SrHg4TeS4 (space group C2) was studied in r2SCAN+rVV10, where its formation energy equals -0.64 eV atom⁻¹. Within DD-r2SCANH with spin-orbit coupling, LaCdAsSe (space group Pmmn) is found to have an excess of the smallest direct bandgap over the fundamental bandgap at the DD-r2SCANH level of 0.20 eV. Within hybrid DFT (HSE06), MgO is found to have a magnetization M of 0.00 Bohr magnetons per atom. Within DFT (r2SCAN), Ca9W2O9 (113) (space group P4/nmm) is found to have an E_vac − EF of 1.52 eV. Within r2SCAN+rVV10, CoInTe2 (space group C2) is found to have a magnetization M of 0.00 Bohr magnetons per atom. Within DFT (r2SCAN), ScInI6 (space group Pnnm) is found to have a bulk modulus B of 7 GPa. Within the study of a defect (r2SCAN+rVV10, against HSE06's band edges, with one trapped carrier's self-interaction removed), P on the S site in CdBe2S3 (space group Cmc21) is found to have a defect formation energy E_f (EF at midgap, most favorable chemical potentials) of 0.78 eV. Ti2GeSi3 (space group C2) was studied in DFT (r2SCAN), where its density ρ equals 4.85 g/cc, its energy relative to competing phases equals 67 meV per atom, its E_coh per atom equals 5.01 eV atom⁻¹ and its electronic density of states at the Fermi level N(EF) equals 0.36 per eV per atom. Ag2MgSiTe4 (space group I-4) was studied in r2SCAN+rVV10, where its volume per atom equals 30.7 Å3/atom. Within hybrid DFT (HSE06), wurtzite AlP (space group P63mc) is found to have a volume per atom of 20.6 Å3/atom. Tb4ReGa12 (space group Im-3m) was studied in DFT (r2SCAN), where its formation energy equals -0.56 eV atom⁻¹. CdBe3Se4 (space group I-42m) was studied in r2SCAN+rVV10, where its calculated bandgap energy equals 3.09 eV. As measured, RbI (Fm-3m) has an optical gap of 5.7 eV (lowest absorption peak). Within hybrid DFT (HSE06), RbI (space group Cmcm) is found to have a calculated bandgap energy of 4.64 eV. PbBi (space group Cmcm) was studied in optB86b-vdW, where its magnetization M equals 0.00 Bohr magnetons per atom. Within DFT (r2SCAN), Zn8FeGa3O9N3 (010) (space group P1) is found to have an E_surf of 0.95 J m⁻². Within r2SCAN+rVV10, defect chalcopyrite HgIn2Te4 is found to have a magnetization M of 0.00 Bohr magnetons per atom. InRe3N6 (space group P6322) was studied in DFT (r2SCAN), where its volume per atom equals 11.8 Å3/atom. Within r2SCAN+rVV10, RaB2O4 (0001) (space group R3c) is found to have an E_surf of 0.44 J m⁻². SrZnHf2O6 (space group R-3) was studied in hybrid DFT (HSE06), where its calculated bandgap energy equals 5.73 eV. Li2Al2W3TeO16 (space group Cmm2) was studied in DFT (r2SCAN), where its magnetization M equals 0.00 Bohr magnetons per atom. Er3Zn4Si4 (space group C2/m) was studied in DFT (r2SCAN), where its formation energy equals -0.53 eV atom⁻¹. Experimentally, YCu3Fe4O12 (Im-3) has a volume of 9.76 Å³/atom (300 K, diffraction). Within r2SCAN+U, A-site-ordered perovskite YCu3Fe4O12 is found to have a volume per atom of 10.0 Å3/atom. Within DFT (r2SCAN), Al5Si (space group Cmmm) is found to have a mean formation energy of a set of vacancies of 0.37 eV. Nd5NSe4 (space group C2/m) was studied in DFT (PBEsol), where its volume per atom equals 23.8 Å3/atom. Within HSE06+D3, Dy2Mg2NiCuBi4 (space group Pmm2) is found to have a density ρ of 9.45 g/cc and an energy relative to competing phases of 23 meV per atom. Within DFT (r2SCAN), Cd3Al2Ge3O12 garnet is found to have a magnetization M of 0.00 Bohr magnetons per atom. Na3MoO4(OH) (space group Pnma) was studied in hybrid DFT (HSE06), where its magnetization M equals 0.00 Bohr magnetons per atom. Within r2SCAN+rVV10, KSr4Au2Si2Cl3 (space group R-3m) is found to have a formation energy of -1.53 eV atom⁻¹. Hf4TaN5 (100) (space group I4/m) was studied in DFT (r2SCAN), where its E_vac − EF equals 2.69 eV. A neutral Pt monovacancy in HfPt5Si (space group P4/mmm) (μ_Pt at the Pt-rich limit) was studied in DFT (r2SCAN), where its formation enthalpy equals 1.76 eV. The (001) surface of Ta2ReAu (space group P4/nmm) was studied in DFT (r2SCAN), where its E_surf equals 1.59 J m⁻². A neutral Ag monovacancy in Li4Ag5CuCd4In10S24 (space group P-4) (μ_Ag at the Ag-rich limit) was studied in r2SCAN+rVV10, where its formation enthalpy equals 1.35 eV.